{"compound": "CrFeCoPb", "space_group": "F4̄3m", "method": "SCAN", "remark": "doubtful: the cells may be in different spin or electronic states, so their differences needn't come from the stated change", "magnetic moment per atom [μB/atom]": 1.23}
{"compound": "Mn2Ge", "space_group": "P63/mmc", "system": "+3% shear strain between [0001] and [11-20]", "method": "r2SCAN+rVV10", "magnetic moment per atom [μB/atom]": 2.11}
{"compound": "L12 Ni₃Mn", "space_group": "Pm3̄m", "system": "with the lattice vectors of Ni₃Pd", "experiment": "unstrained Ni3Mn (Pm-3m): saturation moment per atom 1.015 μB (ordered, annealed 3 weeks at 470 C, extrapolated to infinite field and 0 K, specific magnetization)", "method": "WC", "magnetic moment per atom [μB/atom]": 1.20}
{"compound": "NbV₂Fe₃Ir₃Ni₃", "space_group": "P1̄", "method": "GGA-PBEsol", "remark": "doubtful", "magnetic moment per atom [μB/atom]": 0.39}
{"compound": "RhRu", "space_group": "Pm3̄m", "method": "rVV10", "magnetic moment per atom [μB/atom]": 0.55}
{"compound": "MgMnPt₂", "space_group": "Pmmm", "system": "+2.25% [110] uniaxial strain, lateral dimensions fixed", "method": "GGA-PBEsol", "magnetic moment per atom [μB/atom]": 0.00}
{"compound": "MnRu₂Sn", "space_group": "P4/mmm", "method": "LDA", "magnetic moment per atom [μB/atom]": 0.78}
{"compound": "In₂ScTi₅Ag₄", "space_group": "I4/mmm", "method": "GGA-PBEsol", "magnetic moment per atom [μB/atom]": 0.10}
{"compound": "TiCoNiAl₃", "space_group": "I4/mmm", "method": "PBEsol+SOC", "magnetic moment per atom [μB/atom]": 0.08}
{"compound": "NiPt", "space_group": "P4/mmm", "system": "with the lattice vectors of RuPt", "experiment": "unstrained NiPt (disordered, Fm-3m): saturation moment per atom 0.25 μB (disordered, vibrating sample magnetometer)", "method": "LDA", "magnetic moment per atom [μB/atom]": 0.52}
{"compound": "V4SiTe8", "space_group": "F-43m", "method": "optPBE-vdW", "magnetic moment per atom [μB/atom]": 0.33}
{"compound": "MnCo2AuN", "space_group": "P4/mmm", "system": "on the lattice of MnCo2CuN", "method": "r2SCAN+rVV10", "magnetic moment per atom [μB/atom]": 1.31}
{"compound": "NiGa₂O₄", "space_group": "P3̄m1", "method": "r2SCAN+rVV10", "magnetic moment per atom [μB/atom]": 0.29}
{"compound": "Co₃RuGeSi₃", "space_group": "R3", "method": "PBEsol+SOC", "magnetic moment per atom [μB/atom]": 0.11}
{"compound": "Cs2PbMnBr6", "space_group": "P-3m1", "method": "LDA", "magnetic moment per atom [μB/atom]": 0.50}
{"compound": "Heusler Co₂FeSi", "experiment": "saturation moment per atom 1.488 μB (full Heusler L21)", "method": "AM05", "magnetic moment per atom [μB/atom]": 1.30}
{"compound": "CoNiCu", "space_group": "P4mm", "method": "AM05", "magnetic moment per atom [μB/atom]": 0.71}
{"compound": "Nb₂Co₃Ni₃", "space_group": "C222", "method": "PBEsol+SOC", "magnetic moment per atom [μB/atom]": 0.25}
{"compound": "Fe₃Sn", "space_group": "Immm", "experiment": "Fe3Sn (P63/mmc): net moment 1.7 μB/atom (at 2 K, by SQUID magnetometry, on a single crystal)", "method": "LDA", "magnetic moment per atom [μB/atom]": 1.41}
{"compound": "VRuIr₂O₈", "space_group": "Immm", "method": "HSE12s", "remark": "doubtful", "magnetic moment per atom [μB/atom]": 0.08}
{"compound": "PdNiAgSn", "space_group": "I-4m2", "system": "on the lattice of PdNiCuSn", "method": "rev-vdW-DF2", "magnetic moment per atom [μB/atom]": 0.00}
{"compound": "La₂CoIrGe₂", "space_group": "P4̄m2", "method": "GGA-PBEsol", "magnetic moment per atom [μB/atom]": 0.05}
{"compound": "TaVIr₂O₈", "space_group": "Immm", "method": "GGA-PBEsol", "magnetic moment per atom [μB/atom]": 0.07}
{"compound": "Al₆MoWCo₄", "space_group": "I4/mmm", "method": "r²SCAN", "magnetic moment per atom [μB/atom]": 0.17}